DFT results

Task: estimate the r²SCAN result for monoclinic Ag$_4$Cd$_2$SiGeS$_8$ [Pm] (-2% equibiaxial strain in (001)).
Answer: energy relative to the unstrained cell 3.974 meV/atom and mean in-plane stress, positive in tension -1.343 GPa

Task: estimate the LDA+SOC result for tetragonal Cd$_3$PbS$_3$Se [P4/mmm].
Answer: density of states within about 0.2 eV of the Fermi level 0.161 states/eV per atom

Q: What does r²SCAN give for ScZr3Cu4 [I4/mmm] (I4/mmm order with 50% unlike pairs)?
A: The volume is 17.2 Å³/atom.

In experiments on C22H12N2O2S (P-1) at ambient pressure, the volume is 10.21 Å³/atom (173 K, diffraction).
Q: What does SevenNet-l3i5+D3(BJ) (machine-learned potential) give for triclinic C$_{22}$H$_{12}$N$_2$O$_2$S [P$\bar{1}$] (at 3 gigapascals)?
A: The volume is 8.0 Å³/atom.

Q: What does WC give for tetragonal Rb$_2$HfClBr$_5$ [I4mm]?
A: The energy of formation is -1.82 eV/atom.

Task: estimate the DFT-LDA result for orthorhombic Ca$_2$Zn$_6$SiGe [Amm2].
Answer: density of states within about 0.2 eV of the Fermi level 0.255 states/eV per atom

When unstrained MgCu2SiSe4 (Pmn21) is measured, the volume is 21.98 Å³/atom (293 K, diffraction).
Q: What does r²SCAN give for wurtz-stannite MgCu$_2$SiSe$_4$ (+0.5% uniaxial strain parallel to [010])?
A: The volume is 22.0 Å³/atom.

Q: What does rVV10 give for trigonal TaPtS$_3$Se [P3m1]?
A: The lowest optical phonon at the zone centre (negative if imaginary) is 26.69 cm⁻¹.

Task: estimate the r²SCAN result for Zr2PtPdGa2 [P-6m2].
Answer: energy of formation -0.89 eV/atom

In the lab, Lu2O3 (cubic, Ia-3) shows a band gap of 5.8 eV.
Task: estimate the GGA-PBEsol result for A-type lutetia [P$\bar{3}$m1].
Answer: calculated smallest direct gap 3.764 eV

Q: What does GGA-PBEsol give for Sn2Hg2SeTe3 [C2/m]?
A: The energy of formation is -0.21 eV/atom.

Q: What does HSE give for monoclinic PbMg$_2$Zn$_2$SeTe$_4$ [Cm] (at the lattice parameters of HgMg$_2$Zn$_2$SeTe$_4$)?
A: The calculated smallest direct gap is 1.626 eV.

Q: What does MS1 give for LaHfSbO6 [P312] (+0.5% biaxial strain in the (11-20) plane)?
A: The onset of strong absorption (10 per μm) is 4.727 eV, the reflectance at 589 nm is 11.39 %, the refractive index at 589 nm is 2.019, the extinction coefficient at 589 nm is 0.000, the refractive index at 193 nm is 2.428 and the extinction coefficient at 193 nm is 0.451.

Q: What does rMS-RPBEl give for tetragonal EuNiSnGe$_2$ [I4mm] (at the lattice parameters of CaNiSnGe$_2$)?
A: The net moment is 1.37 μB/atom.

Q: What does MACE-MPA-0 (machine-learned potential) give for MnAl6Ge2 [P-62m]?
A: The lowest optical phonon at the zone centre (negative if imaginary) is 97.00 cm⁻¹.

Task: estimate the GGA-PBEsol result for Ru3Ga2B2 [Cmmm].
Answer: elastic Debye temperature 377.0 K